DFT results

We ran HSE06 on rhombohedral DyTlS2 (space group R-3m, No. 166) (remark: 4f levels left out) and found that its calculated VBM–CBM gap is 2.0 eV.
When VCoIr (space group P63/mmc) is calculated with PBEsol+DMFT at 600 K with a fixed double counting, paramagnetic, the DMFT spectral gap in the paramagnetic state is 0.0 eV, the mass renormalisation factor within DMFT is 1.27, the γ_DMFT per f.u. is 6.2 mJ/(mol K²), the maximum DMFT instantaneous local moment √⟨m_z²⟩ is 1.84 μ_B and the max. long-lived local moment mz (DMFT, PM phase) is 0.19 μ_B.
When trigonal Ag2CaTe2 (space group P-3m1, No. 164) is calculated with r2SCAN, the bulk modulus is 46 GPa.
We ran evGW0 on monoclinic C2H6Te2 (space group C2/c, No. 15) and found that its calculated VBM–CBM gap is 3.1 eV.
We ran r2SCAN on the (11-20) surface of Sc3CuGa2 (space group P-3m1) and found that its surface energy is 1.3 J/m^2.
When monoclinic Mo3Na2Te3O16 (space group C2, No. 5) is calculated with r2SCAN, the V/N is 14 Å³/atom. In experiments on Mo3Na2Te3O16 (C2), the volume is 14.07 Å³/atom (293 K, diffraction).
When the (11-20) surface of Fe6Co (space group R-3m) is calculated with r2SCAN, the surface energy is 2.6 J/m^2.
We ran r2SCAN on the (0001) surface of Ti6Ga2N (space group P-3m1) and found that its work function is 4.2 eV.
When orthorhombic ordered Cd0.2Zn0.8S (space group Imm2, No. 44) is calculated with r2SCAN, the volumetric mass density is 4.30 g/cm³, the energy above the convex hull of competing phases is 11 meV/atom and the energy of cohesion is 3.11 eV/atom.
We ran r²SCAN+rVV10 on orthorhombic cesium tetrathiomolybdate (space group Pnma, No. 62) and found that its volumetric mass density is 3.55 g/cm³, its energy above the convex hull of competing phases is -72 meV/atom and its energy of cohesion is 4.03 eV/atom.
When orthorhombic CoNbAs (space group Pnma, No. 62) is calculated with r²SCAN+rVV10, the magnetization M is 0.3 μB per atom.
We ran r²SCAN+U on a (001)-oriented surface of tetragonal GaFeMgO4 (space group P4122, No. 91) and found that its surface energy is 1.6 J/m^2.
When FePt5 (space group Cmmm) (double counting: fixed, bands: r2scan, kelvin: 600) is calculated with r²SCAN+DMFT at 600 K with a fixed double counting, paramagnetic, the DMFT spectral gap in the paramagnetic state is 0.0 eV, the DMFT persistent local moment is 2.85 μ_B and the instantaneous local moment (DFT+DMFT) is 3.007 μ_B.
When triclinic W2ZnCuO8 (space group P1, No. 1) is calculated with r²SCAN+U, the calculated VBM–CBM gap is 2.1 eV.
When A15 SnMo3 is calculated with r2SCAN, the rigidity modulus is 112 GPa and the elastic modulus is 288 GPa.
We ran HSE06 on α-bismuth tantalate and found that its calculated minimum direct band gap is 4.49 eV. When BiTaO4 (P-1) is measured, the band gap is 2.77 eV (powder, UV-visible diffuse reflectance).